First-principles data

At the HSE06 level, N2 Te1 Th2 (space group I4/mmm, no. 139) shows a calculated Eg of 2.37 eV.
According to GW (G0W0 from r2SCAN), Sr2TeCl2 (space group P-3m1) (start: r²SCAN) has a calculated Eg of 5.02 eV.
As measured, Cu1 O1 Se1 Y1 (P4/nmm) has an optical gap of 2.58 eV (tetragonal, powder, direct, diffuse reflection). According to HSE06, Cu1 O1 Se1 Y1 (space group P4/nmm, no. 129) has a calculated Eg of 2.50 eV.
At the HSE06 level, Al1 In1 S3 (space group Cc, no. 9) shows a calculated Eg of 3.37 eV.
When YSi (Cmcm) is measured, the band gap is 0 eV (metallic, no gap). According to PBEsol, CrB-type YSi has a calculated Eg of 0.00 eV.
Experiment gives Cu1 S2 Sc1 (P3m1) a band gap of 2.05 eV (powder, diffuse reflection spectroscopy). At the HSE06 level, Cu1 S2 Sc1 (space group P2/m, no. 10) shows a calculated Eg of 1.61 eV.
At the HSE06 level, Cl6 Na3 Rh1 (space group P-31c, no. 163) shows a calculated Eg of 3.62 eV.
Measurements on Mg1 O2 (Pa-3) find an optical gap of 4.41 eV (nanostructure, UV-Vis absorption). According to HSE06, Mg1 O2 (space group Pa-3, no. 205) has a calculated Eg of 6.35 eV.
According to r2SCAN, RaPd3 (space group Pnma) has a calculated Eg of 0.00 eV.
According to HSE06, Be3 N3 Tm1 (space group P63/mmc, no. 194) (remark: 4f levels left out) has a calculated Eg of 2.33 eV.
According to r2SCAN+rVV10, Y2ZrSb2 (space group I4/mmm) has a calculated Eg of 0.00 eV.
At the r2SCAN+rVV10 level, PbTi2SnO6 (space group P4mm) shows a calculated Eg of 1.07 eV.